Simulation summary

Within RS-DDH, sulfur replacing oxygen (S_O) (site 1 of 6) in La3LuO6 (Pm) (substitution level 1/18) is found to have a calculated widest band gap in the vicinity of the Fermi level of 5.232 eV and a calculated occupied-unoccupied gap of 5.232 eV. Sulfur replacing phosphorus (S_P) (site 5 of 5) in Ba2P7I (P2_1/m) (substitution level 1/28) was studied in HISS, where its calculated widest band gap in the vicinity of the Fermi level equals 1.257 eV, its calculated occupied-unoccupied gap equals 1.257 eV, its total spin moment per cell equals 1 μB and its largest atomic spin magnetic moment equals 0.222 μB. In experiments on undoped CuGaSe2 (chalcopyrite, I-42d), the band gap is 1.68 eV. Sodium replacing copper (Na_Cu) in chalcopyrite copper gallium diselenide (substitution level 1/8) was studied in GW (G₀W₀@PBE), where its calculated widest band gap in the vicinity of the Fermi level equals 0.748 eV and its calculated occupied-unoccupied gap equals 0.748 eV. K3CuC4N4 (R3c) was studied in HSE06, where its calculated widest band gap in the vicinity of the Fermi level equals 5.659 eV and its calculated occupied-unoccupied gap equals 5.659 eV. Measurements on MgSiO3 (enstatite, Pbca) find a band gap of 8.8 eV (300 K, normal-incidence specular reflectance). Within DD-RSH-CAM, bridgmanite (MgSiO3) (Pnma) is found to have a calculated widest band gap in the vicinity of the Fermi level of 10.26 eV and a calculated occupied-unoccupied gap of 10.26 eV. Within TASK, Cl substituting for N (site 3 of 3) in Y2C3N6 (C2/m) (2.78% Cl) is found to have a calculated widest band gap in the vicinity of the Fermi level of 3.568 eV and a calculated occupied-unoccupied gap of 3.568 eV. In experiments on undoped SrHfO3 (cubic perovskite, Pm-3m), the band gap is 6.1 eV. Sodium replacing hafnium (Na_Hf) in tetragonal strontium hafnate (I4/mcm) (with 12.5% sodium) was studied in HSE06, where its calculated widest band gap in the vicinity of the Fermi level equals 4.660 eV, its calculated occupied-unoccupied gap equals 0.000 eV, its total spin moment per cell equals 3 μB and its largest atomic spin magnetic moment equals 0.404 μB. Within r2SCAN0+SOC, ordered Mg0.5Cd1.5SnO3 (Pm) is found to have a calculated widest band gap in the vicinity of the Fermi level of 2.077 eV and a calculated occupied-unoccupied gap of 2.077 eV. Within PBEsol, phosphorus replacing silicon (P_Si) (site 3 of 7) in Ge5Si7 (Pmm2) (substitution level 1/28) is found to have a calculated widest band gap in the vicinity of the Fermi level of 0.287 eV and a calculated occupied-unoccupied gap of 0.000 eV. In experiments on SnS2 (P63mc), the band gap is 2.22 eV (4-layer polytype, optical absorption). 4H-tin disulfide was studied in HSE06, where its calculated widest band gap in the vicinity of the Fermi level equals 1.795 eV and its calculated occupied-unoccupied gap equals 1.795 eV. B substituting for N in AgNCO (P21/m) (1 in 12) was studied in optB88-vdW, where its calculated widest band gap in the vicinity of the Fermi level equals 2.284 eV and its calculated occupied-unoccupied gap equals 0.401 eV. Within HSE06, zinc replacing ruthenium (Zn_Ru) in Ba2LaRuO6 (R-3) (substitution level 1/4) (remark: not the ground state) is found to have a calculated widest band gap in the vicinity of the Fermi level of 1.075 eV, a calculated occupied-unoccupied gap of 0.000 eV and a largest atomic spin magnetic moment of 1.708 μB. Within rev-vdW-DF2, an atomically thin sheet of Zr3S2Se4 is found to have a calculated widest band gap in the vicinity of the Fermi level of 0.653 eV and a calculated occupied-unoccupied gap of 0.653 eV. Ga7PAs6 (Cm) was studied in r2SCAN, where its calculated widest band gap in the vicinity of the Fermi level equals 1.137 eV and its calculated occupied-unoccupied gap equals 1.137 eV. Within HSE06, germanium replacing nickel (Ge_Ni) in 2H-barium nickelate (substitution level 1/6) is found to have a calculated widest band gap in the vicinity of the Fermi level of 3.364 eV and a calculated occupied-unoccupied gap of 3.364 eV. Within HSE06, Sr substituting for K in K2Pt (Fm-3m) (1 in 16) is found to have a calculated widest band gap in the vicinity of the Fermi level of 1.752 eV and a calculated occupied-unoccupied gap of 0.000 eV.